Relaxed structures from a DFT study of InGaZnO4 (R3m) with Tl on 6.25% of the Zn sites (7.7×10²⁰ cm⁻³); crystal with Ga and Zn in separate layers, periodic array of neutral dopants, at the undoped r2SCAN lattice

They can include metastable forms, forms that only their symmetry keeps from distorting, and reference structures, such as a clean host or a free molecule. Many lattices were held, and may come from another functional.

A doped cell (16 Ga, 16 In, 64 O, 1 Tl and 15 Zn atoms), relaxed in r2SCAN on the undoped crystal's lattice:
112
Lattice="-6.6213 3.8228 8.5883 6.6213 3.8228 8.5883 0 7.6456 -8.5883" pbc="T T T"
O 0 7.652 -6.076
O 0 3.797 -4.143
O -1.677 6.703 -4.143
O 1.677 6.703 -4.143
O -3.314 9.56 -4.101
O 0 9.587 -4.115
O 3.314 9.56 -4.101
In 0 7.676 -3.139
O 0 5.734 -2.174
O -1.641 8.587 -1.994
O 1.641 8.587 -1.994
Tl 0 5.734 -0.043
Zn -1.698 8.657 -0.036
Zn 1.698 8.657 -0.036
O 0 1.918 0.546
O -3.305 7.642 0.546
O 3.305 7.642 0.546
O -4.966 10.513 0.548
O 4.966 10.513 0.548
O -1.805 4.692 0.597
O 1.805 4.692 0.597
O 0 7.819 0.597
O -1.66 10.53 0.56
O 1.66 10.53 0.56
O 0 5.734 2.447
Ga 0 1.916 2.518
O -1.658 2.854 2.53
O 1.658 2.854 2.53
O -3.323 5.738 2.53
O 3.323 5.738 2.53
Ga -3.307 7.643 2.518
Ga 3.307 7.643 2.518
O -4.961 8.598 2.513
O -1.665 8.61 2.53
O 1.665 8.61 2.53
O 4.961 8.598 2.513
Ga -4.958 10.517 2.505
Ga -1.655 10.519 2.534
Ga 1.655 10.519 2.534
Ga 4.958 10.517 2.505
O -3.304 11.472 2.505
O 0 11.469 2.511
O 3.304 11.472 2.505
Ga -1.686 4.761 2.575
Ga 1.686 4.761 2.575
Ga 0 7.682 2.575
O -4.965 4.774 4.487
O -1.639 4.788 4.499
O 1.639 4.788 4.499
O 4.965 4.774 4.487
O -3.284 7.63 4.473
O 0 7.627 4.499
O 3.284 7.63 4.473
O -1.651 10.514 4.487
O 1.651 10.514 4.487
O 0 13.38 4.484
In -4.94 8.586 5.449
In 4.94 8.586 5.449
In -3.308 11.47 5.547
In 3.308 11.47 5.547
In -1.658 2.867 5.56
In 1.658 2.867 5.56
In -3.312 5.732 5.56
In 0 5.734 5.609
In 3.312 5.732 5.56
In -1.654 8.604 5.56
In 1.654 8.604 5.56
In 0 11.471 5.554
O -3.311 3.823 6.613
O 0 3.814 6.625
O 3.311 3.823 6.613
O -4.971 6.709 6.595
O -1.663 6.695 6.625
O 1.663 6.695 6.625
O 4.971 6.709 6.595
O -3.33 9.552 6.595
O 0 9.557 6.613
O 3.33 9.552 6.595
O -1.657 12.423 6.613
O 1.657 12.423 6.613
Zn -3.308 3.824 8.579
Zn 0 3.827 8.592
Zn 3.308 3.824 8.579
Zn -4.939 6.625 8.552
Zn 4.939 6.625 8.552
Zn -1.652 6.688 8.592
Zn 1.652 6.688 8.592
Zn -3.241 9.566 8.552
Zn 0 9.554 8.579
Zn 3.241 9.566 8.552
Zn -1.652 12.426 8.574
Zn 1.652 12.426 8.574
O -3.298 5.722 9.148
O 0 5.734 9.148
O 3.298 5.722 9.148
O -1.638 8.596 9.148
O 1.638 8.596 9.148
O 0 11.469 9.136
Ga -3.305 5.731 11.122
Ga 0 5.734 11.119
Ga 3.305 5.731 11.122
O -1.654 6.689 11.1
O 1.654 6.689 11.1
Ga -1.65 8.598 11.122
Ga 1.65 8.598 11.122
O 0 9.549 11.094
Ga 0 11.46 11.094
In -1.653 6.689 14.142
In 1.653 6.689 14.142
In 0 9.554 14.135
O 0 7.648 15.201
Zn 0 7.642 17.162
